DFT (LDA) run on FeCo2Ni in P4/mmm, #123, +1% uniaxial strain along [100] finished: volume = 10.2 Å³ per atom
DFT (LDA) run on PbCd4SeTe4 in R3m, #160 finished: volume = 34.1 Å³ per atom
DFT (r2SCAN) run on V in Im-3m finished: volume = 13.3 Å³ per atom [lab value: volume = 13.78 Å³/atom (diffraction)]
DFT-PBEsol run on PbZnSe2 in R-3m, #166, at 1 GPa finished: volume = 22.6 Å³ per atom
PBE+D3(BJ) run on W2Se3Te in P3m1, #156, +2% biaxial strain in the (0001) plane finished: volume = 21.6 Å³ per atom
MACE-MPA-0 (machine-learned potential) run on Na3SbSeS3 in R3m, #160, -2.25% biaxial strain in the (0001) plane finished: volume = 24.7 Å³ per atom
DFT-PBEsol run on W6CoPt in P4/mmm, #123 finished: volume = 14.9 Å³ per atom
DFT-PBE run on InN in P-6m2 finished: volume = 13.6 Å³ per atom [lab value: InN (P63mc): volume = 15.39 Å³/atom (diffraction)]